Simulation summary

Within r2SCAN, rhombohedral ordered In₀.₈Al₀.₂P₀.₄As₀.₆ [R3m, No. 160] is found to have an atomic volume of 26.2 Å³ per atom.
Within r2SCAN, PdNi2Si2 [I4/mmm] (at 2 GPa) is found to have an atomic volume of 12.8 Å³ per atom.
Within vdW-DF2, monoclinic ordered In₀.₄Ga₀.₆As [Cm, No. 8] is found to have an atomic volume of 28.5 Å³ per atom.
rhombohedral AgCO₃ [R3̄c, No. 167] was studied in r2SCAN+rVV10, where its mean density of states in a window of roughly ±0.2 eV centred on E_F equals 0.499 states/eV per atom.
tetragonal YFeIrSi₂ [I4̄m2, No. 119] (+1% isotropic strain within the (001) plane) was studied in PBEsol+DMFT, where its largest lasting magnetic moment of any d shell in the paramagnetic regime equals 0.254 μB, its largest unscreened (instantaneous) d-shell local moment equals 1.696 μB and its quasiparticle mass enhancement factor m*/m_b equals 1.230.
monoclinic C₃H₆N₆O₅ [P2₁/c, No. 14] (pressure: 6 GPa) was studied in MACE-MPA-0+D3(BJ) (machine-learned potential), where its wavenumber of the lowest-lying optical phonon at the Brillouin zone centre (negative if imaginary) equals 44.01 cm⁻¹.
AgBC4PN3 [R3m] (+2.4% uniaxial strain along [11-20]) was studied in vdW-DF3-opt1, where its computed smallest direct gap equals 3.956 eV.
trigonal MoSiO₂ [P3m1, No. 156] was studied in optB88-vdW, where its mean density of states in a window of roughly ±0.2 eV centred on E_F equals 0.316 states/eV per atom and its ⟨v_F⟩ equals 5.544 10⁵ m/s.
Within vdW-DF-C09, TiO₂-II [Pbcn, No. 60] is found to have a computed E_g of 2.64 eV. In the lab, TiO2 (Pbcn) shows an optical gap of 3.18 eV (nanostructure, roughly, taken as an indirect gap, at an unstated temperature, by EELS and diffuse reflectance, on a nanocrystalline powder).
tetragonal Mg₄CoCu₃ [P4/mmm, No. 123] was studied in SevenNet-0 (machine-learned potential), where its modulus of rigidity (Hill average) equals 27.39 GPa, its Young's modulus E in the Hill approximation equals 73.30 GPa, its elastic stiffness c11 equals 126.3 GPa, its elastic stiffness c12 equals 31.87 GPa, its elastic stiffness c13 equals 67.01 GPa and its elastic stiffness c33 equals 94.46 GPa.
Within rev-vdW-DF2, trigonal Sn₂As₂Se₅ [P3̄m1, No. 164] (+4.5% shear, axes [11̄00] and [0001]) is found to have a ΔE vs. the undeformed cell of 4.562 meV atom⁻¹ and a τ_shear of 1.024 GPa.
MoF6 [P-31m] was studied in rev-vdW-DF2, where its computed smallest direct gap equals 4.023 eV.
Within WC, LiInGeSe4 [I-4] is found to have a K_0 of 30 GPa.
Within PBEsol, Mg6S2SeTe3 [P3m1] is found to have an atomic volume of 28.2 Å³ per atom.
Ga2Al3NSb4 [R3m] was studied in PBEsol, where its enthalpy of formation equals -0.01 eV/atom.
Within PBEsol, tetragonal K₃InF₆ [I4/m, No. 87] (remark: doubtful) is found to have a directional harmonic mean hole mass ⟨1/m_h*⟩⁻¹ of 4.550 m0.
Mg3BN3 [P4/mmm] (+1.5% uniaxial strain along [001], other dimensions held) was studied in HSE06, where its average distance from each atom to its closest neighbor equals 1.761 Å, its distance from nitrogen to the closest atom in its first coordination shell equals 1.341 Å and its longest N–neighbour distance in the first coordination sphere equals 2.175 Å.
trigonal TiSeO [P3₁, No. 144] was studied in HSE06, where its m_e* equals 1.42 m0.
Within HISS+SOC, monoclinic HgSnS [P2₁/m, No. 11] is found to have a computed E_g of 0.00 eV.
Within r2SCAN, tetragonal TaTiNbMo₅ [I4mm, No. 107] is found to have a mean density of states in a window of roughly ±0.2 eV centred on E_F of 0.647 states/eV per atom.
trigonal SrPb₂Te₃ [P3̄m1, No. 164] was studied in PBEsol, where its polycrystalline shear wave velocity equals 1.818 km/s and its θ_D from the mean sound velocity equals 184.8 K.
Within PBEsol+SOC, hexagonal YBr₃ [P6₃/m, No. 176] (cell parameters taken from CeBr₃) is found to have a computed E_g of 3.05 eV.
Within r2SCAN, Ag2MgI4 [Cmmm] is found to have an atomic volume of 32.3 Å³ per atom.
Within PBEsol, B3 BeS (-0.75% isotropic strain within the (111) plane) is found to have an atomic volume of 14.0 Å³ per atom.
Within EAM (force field), orthorhombic CoPdNi₅ [Imm2, No. 44] is found to have a K_0 of 165 GPa.
tetragonal HfAu₅Zn₄ [P4/mmm, No. 123] (+2% isotropic strain within the (001) plane) was studied in r2SCAN, where its length of lattice vector a equals 3.207 Å, its c lattice constant equals 16.01 Å, its density ρ equals 14.36 g/cm³, its average distance from each atom to its closest neighbor equals 2.760 Å, its distance from zinc to the closest atom in its first coordination shell equals 2.737 Å and its longest Zn–neighbour distance in the first coordination sphere equals 2.762 Å.
monoclinic Cs₄Li₃AgTi₂Te₈ [C2, No. 5] (-2% isotropic strain within the (001) plane) was studied in PET-OMat-S (machine-learned potential), where its atomic volume equals 36.9 Å³ per atom.
Within LAK, monoclinic Zr₂TiWSi₄ [Pm, No. 6] is found to have a mean density of states in a window of roughly ±0.2 eV centred on E_F of 0.452 states/eV per atom.
Within r2SCAN, monoclinic Hg₃PI₃ [Pm, No. 6] (cell parameters taken from Hg₃AsI₃) is found to have a K_0 of 14 GPa.
Within r2SCAN, tetragonal Sr₂TaO₄ [I4/mmm, No. 139] (+1.5% [100] uniaxial strain) is found to have a computed E_g of 0.00 eV.
Within LAK, Sn2SeO5 [P-421c] (remark: doubtful) is found to have a directional harmonic mean hole mass ⟨1/m_h*⟩⁻¹ of 2.327 m0.
Within HSE12s, orthorhombic Rh₅Cu₂ [Immm, No. 71] (+1.2% [001] uniaxial strain) is found to have an atomic volume of 13.1 Å³ per atom.